DFT results

## rhombohedral CuSc2O (space group R3m, no. 160), +3% biaxial strain parallel to (0001)
SevenNet-0 (machine-learned potential) results
elastic strain energy: 9.927 meV per atom
half-trace of the in-plane stress tensor (compression negative): 3.836 GPa

## β-magnesium silver antimonide
GGA-PBEsol results
volume: 21.7 Å³ per atom
experiment: MgAgSb (I-4c2): volume = 22.27 Å³/atom (diffraction)

## Ge2Sn4Se5Te (space group P3m1)
SCAN results
theoretical bandgap energy: 0.40 eV

## Fe2SnSi (space group Immm)
AM05 results
electronic density of states near the Fermi level (within about 0.4 eV): 0.720 states/eV per atom

## tetragonal cadmium(II) sulfide (space group P4_2/mnm, no. 136), -2.4% axial strain in the [110] direction
GGA-PBEsol results
volume: 25.8 Å³ per atom
experiment: unstrained CdS (F-43m): volume = 24.81 Å³/atom (diffraction)

## trigonal ordered Hg0.375Zn0.625S0.625Se0.375 (space group P3m1, no. 156)
Stillinger-Weber (force field) results
bulk modulus B0: 76 GPa

## cubic MgTlF3 (space group Pm-3m, no. 221), under an applied pressure of 2 GPa
HSE06+BSE results
refractive index at 589 nm including excitonic effects: 2.008

## tetragonal ordered Cs0.5Na0.5HI2 (space group I422, no. 97)
HSE06 hybrid DFT results
theoretical smallest valence-to-conduction band gap at the same k-point: 3.888 eV
harmonic mean of the directional hole effective masses: 0.856 m₀

## tetragonal Hf4AgCu (space group P4/mmm, no. 123)
vdW-DF-cx results
volume: 19.0 Å³ per atom

## tetragonal RbLiSe (space group P4/nmm, no. 129)
PET-OMat-S+D3(BJ) (machine-learned potential) results
enthalpy of formation: -1.25 eV per atom

## orthorhombic Ti3MoW2Ge2Si (space group Amm2, no. 38)
r2SCAN meta-GGA results
enthalpy of formation: -0.46 eV per atom

## monoclinic ordered HgGeP1.5Sb0.5 (space group C2, no. 5)
GGA-PBEsol results
bulk modulus B0: 66 GPa